Simulation summary

We ran MACE-MPA-0 (machine-learned potential) on Hf₂ZrNb₃N₆ (space group No. 156) and found that its E_f is -1.40 eV per atom.
We ran MEAM (force field) on Fe₃Co₄ (space group No. 166) and found that its polycrystalline shear modulus in the Voigt-Reuss-Hill approximation is 88.67 GPa, its aggregate Young's modulus Y (VRH) is 235.2 GPa, its C11 is 314.1 GPa, its C12 is 143.4 GPa, its C13 is 190.7 GPa and its C33 is 385.2 GPa.
We ran PBE on RbNaAu₆S₄ (space group No. 8) and found that its electron effective mass m* is 0.35 m_0.
We ran PBE on SrCaTiO₄ (space group No. 107) ((001)-plane biaxial strain: -3%) and found that its strain energy E_s is 21.29 meV per atom and its mean in-plane normal stress in the tension-positive convention is -9.025 GPa.
When LiScBiNbO₆ (space group No. 6) is calculated with PBEsol, the lattice parameter along the a axis is 4.216 Å, the unit-cell edge length b is 3.925 Å, the unit cell dimension c is 8.041 Å, the density is 5.615 g/cm^3, the average nearest-neighbor distance is 1.970 Å and the conventional unit-cell parameter β is 91.50 °.
We ran PBE+U on Li₄VCr₃O₈ (space group No. 5) and found that its cell volume per atom is 9.2 A^3/atom.
We ran PBE on copper aluminum oxide (space group No. 99) and found that its calculated bandgap energy is 0.00 eV.
We ran PBE+U on DyTlVO₄ (space group No. 129) and found that its E_f is -2.52 eV per atom.
We ran CHGNet 0.3.0 (machine-learned potential) on antiperovskite Sr₃PbO and found that its isotropic aggregate V_P is 3.581 km s⁻¹, its transverse acoustic velocity v_T in polycrystalline form is 1.695 km s⁻¹ and its θ_D from elastic constants is 186.1 K.
When Fe₂PtNi (space group No. 65) is calculated with PET-OMat-S (machine-learned potential), the cell volume per atom is 12.7 A^3/atom.
In experiments on unstrained Si3N4 (P63/m), the volume is 10.40 Å³/atom (295 K, diffraction). We ran PW91 on willemite-II silicon nitride ((001)-plane biaxial strain: -0.5%) and found that its cell volume per atom is 9.7 A^3/atom.
When NbRu₂Ti (space group No. 225) is calculated with PBEsol, the density is 9.619 g/cm^3, the average nearest-neighbor distance is 2.679 Å, the lattice parameter along the a axis is 6.187 Å and the Ti-site bond length averaged over the 8 nearest neighbours is 2.679 Å.
Experiment gives SiC (R3m) a = 3.073, c = 82.94 Å (33R, hexagonal axes). Experiment gives SiC (α, P63mc) a density of 3220 kg/m³ (298 K). We ran PBEsol on 33R-silicon carbide (space group No. 160) and found that its lattice parameter along the a axis is 3.079 Å, its unit cell dimension c is 83.09 Å, its density is 3.221 g/cm^3, its average nearest-neighbor distance is 1.885 Å and its shortest interatomic distance involving Si is 1.884 Å.
We ran MACE-MPA-0 (machine-learned potential) on SrSc₂PbO₆ (space group No. 123) (remark: without LO-TO splitting) and found that its top zone-centre optical mode is 606 cm^-1.
When AlNbC₂ (space group No. 187) is calculated with MACE-MPA-0 (machine-learned potential), the cell volume per atom is 12.6 A^3/atom.
We ran PBE on Hf₃GeO₈ (space group No. 10) and found that its calculated bandgap energy is 2.43 eV.
We ran LDA on Li₂TaSbO₆ (space group No. 148) and found that its calculated bandgap energy is 2.80 eV.
We ran LDA on Sn₂TiS₅Se (space group No. 156) (remark: doubtful: it includes the strain energy of another functional's geometry) and found that its E_f is -0.75 eV per atom.
We ran PBEsol on In₅Ga₂N₇ (space group No. 160) and found that its cell volume per atom is 14.3 A^3/atom.
Experimentally, LaLuO3 (Pnma) has an optical gap of 5.6 eV (at an unstated temperature, on a single crystal). We ran HSE06@PBE on perovskite lanthanum lutetium oxide and found that its calculated bandgap energy is 7.27 eV.
We ran rigid-ion Morse (force field) on cubic barium zirconate (pressure: 6 GPa) and found that its lowest optical phonon frequency at Γ (imaginary shown as negative) is 142.3 cm^-1.
We ran PBE on FeCo₃Pt₂ (space group No. 156) and found that its electronic DOS in a window of about ±0.4 eV centered on the Fermi energy is 0.996 states/eV per atom, its spin polarization ratio near the Fermi energy is -42.34 % and its highest spin moment of any atom is 2.867 μB.
Measurements on Cs3Sb (alloy, Fd-3m) at ambient pressure find a band gap of 1.6 eV (300 K). We ran PBE on cubic Cs3Sb (space group Fm-3m) (at 2 GPa) and found that its calculated smallest valence-to-conduction band gap at the same k-point is 1.148 eV.
When NbCrCN (space group P3m1) (+2% biaxial strain in the (11-20) plane) is calculated with PBEsol, the calculated bandgap energy is 0.00 eV.
We ran PBEsol on Ba₃TaTi₂O₉ (space group No. 123) and found that its cell volume per atom is 12.9 A^3/atom.
We ran AM05 on GaB₅P₃As₃ (space group No. 156) (+1% uniaxial deformation along [0001]) and found that its electronic DOS in a window of about ±0.4 eV centered on the Fermi energy is 0.163 states/eV per atom.
We ran rev-vdW-DF2 on HfSSe (space group No. 156) ((0001)-plane biaxial strain: -0.5%) and found that its strain energy E_s is 0.589 meV per atom and its mean in-plane normal stress in the tension-positive convention is -0.824 GPa.
When HfSnS₂Se₂ (space group No. 156) (pressure: 4 GPa) is calculated with PBE+D3(BJ), the volumetric strain is -8.552 %.
We ran LDA on δ′-LiAl₃ and found that its electronic DOS in a window of about ±0.2 eV centered on the Fermi energy is 0.308 states/eV per atom and its average electron speed at the Fermi level is 12.07 10⁵ m/s.
We ran RPBE on TiWAl (space group P-6m2) (at 2.5 GPa) and found that its cell volume per atom is 16.1 A^3/atom.
When thorium diantimonide (space group No. 129) (+1.5% biaxial strain parallel to (110), zero out-of-plane strain) is calculated with r2SCAN, the lowest optical phonon frequency at Γ (imaginary shown as negative) is 46.50 cm^-1.
We ran PET-OMat-S+D3(BJ) (machine-learned potential) on HfZrS4 (space group P-3m1) and found that its cell volume per atom is 21.7 A^3/atom.